In experiments on LuTaO4 (P2/c), a = 5.237, b = 5.424, c = 5.058 Å (M'-type fergusonite, P2/a, ceramic, P2/a setting, powder XRD, on the paper's own axes). In experiments on LuTaO4 (phase not stated), the density is 9.75 g/cm³. We ran DFT-PBEsol on M'-lutetium orthotantalate (P2/c, No. 13) and found that its lattice constant a is 5.057 Å, its lattice constant b is 5.386 Å, its lattice constant c is 5.230 Å, its density is 9.851 g/cm³, its mean distance to the nearest neighbour is 1.971 Å and its β of the conventional cell is 96.40 °.